NiCoS4 [P2_1/c, monoclinic] was studied in DFT (r2SCAN), where its maximum on-site magnetic moment equals 1.27 Bohr magnetons, its spontaneous magnetization equals 0.13 T, its absolute value of the spin polarization at EF equals 100 % and its min(E_non-FM) − EFM equals -24 meV per magnetic atom.
Within r²SCAN+rVV10, NaAu3S2 [Ibam, orthorhombic] is found to have a calculated Eg of 1.90 eV.
Within r²SCANh, NaZnAlN2 [P2_1/m, monoclinic] is found to have a total magnetic moment per atom of 0.00 Bohr magnetons per atom.
Within r²SCAN+D4, bismuth tellurobromide (BiTeBr) [P3m1, trigonal] is found to have a calculated Eg of 1.48 eV. In experiments on BiTeBr (P3m1), the band gap is 0.6 eV (polar trigonal layered, optical spectroscopy).
Within r²SCAN+rVV10, Tl2Si2Te5 [C2/c, monoclinic] is found to have a volume of 34.3 Å³ per atom.
Within DFT (r2SCAN), Mn5CuAu3 [C2] is found to have a maximum on-site magnetic moment of 4.02 Bohr magnetons, a spontaneous magnetization of 0.00 T, an absolute value of the spin polarization at EF of 0.0 % and a min(E_non-FM) − EFM of -314 meV per magnetic atom.
LiV2O3(OH) [P2_1/m, monoclinic] was studied in r²SCAN+U+rVV10, where its maximum on-site magnetic moment equals 1.48 Bohr magnetons, its spontaneous magnetization equals 0.00 T and its min(E_non-FM) − EFM equals -2 meV per magnetic atom.
Li2CoF4 [Cmmm] was studied in DFT-PBE, where its calculated Eg equals 0.60 eV.